Simulation summary

At the vdW-DF3-opt2 level, CsCl-type AlCo shows an elastic tensor component C33 of 314 GPa, an elastic tensor component C44 of 144 GPa and an elastic tensor component C66 of 144 GPa.

At the rVV10 level, pyrochlore O₇Ti₂Y₂ (space group Fd3̄m, No. 227) shows an elastic tensor component C33 of 332 GPa, an elastic tensor component C44 of 95.2 GPa and an elastic tensor component C66 of 95.2 GPa. In the lab, it shows a C44 of 97.2 GPa (at room temperature, by resonant ultrasound spectroscopy, on a single crystal).

According to RPBE, rock-salt MgS (space group Fm3̄m, No. 225) has an elastic tensor component C33 of 127 GPa, an elastic tensor component C44 of 52.5 GPa and an elastic tensor component C66 of 52.5 GPa.

According to GGA-PBE, gamma-CuI (space group F4̄3m, No. 216) has an elastic tensor component C33 of 50.8 GPa, an elastic tensor component C44 of 21.7 GPa and an elastic tensor component C66 of 21.7 GPa. When CuI (F-43m) is measured, the C44 is 18.2 GPa (sphalerite).

At the HSE level, skutterudite P₁₂PrRu₄ shows an elastic tensor component C33 of 334 GPa, an elastic tensor component C44 of 118 GPa and an elastic tensor component C66 of 118 GPa.

According to revPBE+D3, half-Heusler NiSnTi (space group F4̄3m, No. 216) has an elastic tensor component C33 of 250 GPa, an elastic tensor component C44 of 73.0 GPa and an elastic tensor component C66 of 73.0 GPa.

At the r²SCAN+D3 level, Al₂MnO₄ spinel (space group Fd3̄m, No. 227) (remark: D3 may have made this false) shows an elastic tensor component C33 of 281 GPa, an elastic tensor component C44 of 105 GPa and an elastic tensor component C66 of 105 GPa. Experiment gives it a C44 of 124.9 GPa (single crystal, Brillouin scattering).

At the optB86b-vdW level, BaMgF4 (space group Cmc21) shows an elastic tensor component C33 of 97.0 GPa, an elastic tensor component C44 of 22.7 GPa and an elastic tensor component C66 of 31.7 GPa.

According to LDA, orthorhombic BeN₂Si (space group Pna2₁, No. 33) has an elastic tensor component C33 of 539 GPa, an elastic tensor component C44 of 160 GPa and an elastic tensor component C66 of 188 GPa.

At the vdW-DF3-opt2 level, CuH (space group P63mc) shows an elastic tensor component C33 of 154 GPa, an elastic tensor component C44 of 33.3 GPa and an elastic tensor component C66 of 32.4 GPa.

At the AM05 level, AlC₃Nb₄ MAX phase shows an elastic tensor component C33 of 365 GPa, an elastic tensor component C44 of 173 GPa and an elastic tensor component C66 of 161 GPa.

At the BEEF-vdW level, face-centered cubic Pt shows an elastic tensor component C33 of 266 GPa, an elastic tensor component C44 of 56.0 GPa and an elastic tensor component C66 of 56.0 GPa. When it is measured, the C44 is 76.5 GPa (single crystal, 300 K).